We ran HSE06 on Ba₂CdTe₂F₂ [P-4m2] (on the lattice of Ba2ZnTe2F2) (remark: without LO-TO splitting) and found that its highest Γ-point phonon frequency is 266 cm-1. We ran r2SCAN on L12 FeCu₃ (remark: not the ground state; doubtful) and found that its lowest q = 0 optical phonon frequency ν_opt (minus sign if imaginary) is 165.4 cm-1. We ran MACE-MPA-0 (machine-learned potential) on LaIrSiN [P4/nmm] (remark: without LO-TO splitting) and found that its highest Γ-point phonon frequency is 660 cm-1. When MoIr₂CuAl₄ [P4mm] is calculated with PBEsol+DMFT, the maximum PM-phase persistent d-shell moment is 0.492 μB, the largest instantaneous d-shell magnetic moment is 1.823 μB and the m*/m_band is 1.287. We ran PBEsol on Y₂RhAuAl₄ [Amm2] and found that its lowest q = 0 optical phonon frequency ν_opt (minus sign if imaginary) is 96.37 cm-1, its total EPC strength λ is 0.332 and its mean free path of electrons at 300 K is 7.045 nm. We ran PBEsol on Mg₂GeO₄ [Imma] (at 12 GPa) and found that its lowest q = 0 optical phonon frequency ν_opt (minus sign if imaginary) is 156.2 cm-1, its average ε_∞ is 3.388 and its directionally averaged long-wavelength refractive index is 1.841. As measured, Mg2GeO4 (spinel, Fd-3m) at ambient pressure has a refractive index of 1.768 (at 589 nm). When Cs₂K₂Cd₄As₃P [Cm] is calculated with r2SCAN, the effective mass of electrons is 0.04 mₑ. When Cs₂TiSe₃ [Cmcm] is calculated with MACE-MPA-0+D3(BJ) (machine-learned potential), the shear modulus (VRH average) is 5.99 GPa, the E_VRH is 16.54 GPa, the Voigt-Reuss-Hill Poisson ratio ν_VRH is 0.380, the longitudinal sound velocity v_l (polycrystalline) is 2.645 km/s, the shear sound speed (polycrystalline) is 1.163 km/s and the Debye temperature derived from elastic moduli is 120.2 K. When Ca₂ZnTe₂S [Immm] is calculated with r2SCAN (remark: without LO-TO splitting), the highest Γ-point phonon frequency is 263 cm-1. When MnS2 [R-3m] (+3.6% biaxial strain in the (0001) plane) is calculated with HSE06, the theoretical band gap is 0.16 eV. Measurements on unstrained MnS2 (Pa-3) find a band gap of 2.0 eV (approximate value quoted from Zhou et al.). We ran rev-vdW-DF2 on Ca₂YAgSe₄ [P2/m] and found that its cell volume per atom is 25.2 Å3/atom. We ran PET-OMAD-S (machine-learned potential) on Sn₄S₅ [I4/m] (+2.4% biaxial strain in the (110) plane) and found that its energy relative to the unstrained structure is 7.086 meV atom⁻¹ and its mean in-plane normal stress in the tension-positive convention is 1.960 GPa. We ran TM on Rh₂PdSi₂ [P4/mbm] and found that its cell volume per atom is 13.3 Å3/atom. We ran SevenNet-0+D3(BJ) (machine-learned potential) on LiSc₂NbO₆ [R3] and found that its cell volume per atom is 11.6 Å3/atom. We ran r²SCAN+D3(BJ)-ATM on ZrPd₂ [I4/mmm] and found that its cell volume per atom is 17.0 Å3/atom. We ran SevenNet-0+D3(BJ) (machine-learned potential) on antifluorite Mg₂C (+3% biaxial strain in the (001) plane) and found that its lowest q = 0 optical phonon frequency ν_opt (minus sign if imaginary) is 319.6 cm-1.